DFT results

NbPt2 (Immm) by rev-vdW-DF2 => V/N 16.0 Å³/atom [observed: volume 15.60 Å³/atom (diffraction)]
ordered BeSi0.5Ge0.5P1.5Sb0.5 (P1) by SCAN => V/N 18.7 Å³/atom
GaBrCl2 (P1) by rVV10 => V/N 25.2 Å³/atom
MgZn2O3 (P3m1), (0001) plane strained biaxially by +3% by rigid-ion Morse (force field) => V/N 12.2 Å³/atom
SrBiSbSnO6 (R3) by MACE-MPA-0 (machine-learned potential) => V/N 17.2 Å³/atom
WZr2TiN4 (Pmm2) by r²SCAN => V/N 10.8 Å³/atom
Ru5Ir (P-62m) by HSE06 => V/N 13.3 Å³/atom
Pb7SnS8 (Fm-3m) by r2SCAN+rVV10+SOC => V/N 25.8 Å³/atom
TiRuPdPt (Pmmm) by AM05 => V/N 14.2 Å³/atom
rhombohedral lanthanum orthoferrite by SevenNet-0 (machine-learned potential) => V/N 12.5 Å³/atom [observed: LaFeO3 (Pnma): volume 12.10 Å³/atom (50 K, diffraction)]
Hg3Zn3S2Te4 (P3m1) by HSE06 => V/N 29.0 Å³/atom
Mg4YSc3Ir2 (Amm2), (010) plane strained biaxially by -0.75% by r²SCAN => V/N 21.5 Å³/atom
KGaSn (P6_3/mmc) by PBEsol => V/N 32.4 Å³/atom
zinc telluride (ZnTe) (P6_422) by PET-MAD-S 1.6 (machine-learned potential) => V/N 26.0 Å³/atom [observed: ZnTe (F-43m): volume 28.22 Å³/atom (diffraction)]
Ba2RuTlO6 (Fm-3m) by PBEsol (remark: not the ground state) => V/N 14.3 Å³/atom
delafossite LaCuO2 by HSE06 => V/N 18.1 Å³/atom [observed: volume 18.10 Å³/atom (diffraction)]